Within Stillinger-Weber (force field), wurtzite gallium nitride (+3.6% biaxial strain parallel to (0001)) (remark: without LO-TO splitting) is found to have a top optical phonon of 829 cm⁻¹. Experiment gives unstrained GaN (P63mc) a highest zone-centre phonon of 692 cm⁻¹ (300 K, inelastic x-ray scattering).

rocksalt titanium nitride (space group Fm3̄m) was studied in WC (remark: without LO-TO splitting), where its top optical phonon equals 531 cm⁻¹.

SnSiO₄ (space group Cmmm) (+2% biaxial strain parallel to (001)) was studied in rigid-ion Morse (force field) (remark: without LO-TO splitting), where its top optical phonon equals 897 cm⁻¹.

delta-tantalum nitride (space group Fm3̄m) was studied in PET-MAD-S 1.6 (machine-learned potential) (remark: without LO-TO splitting), where its top optical phonon equals 401 cm⁻¹.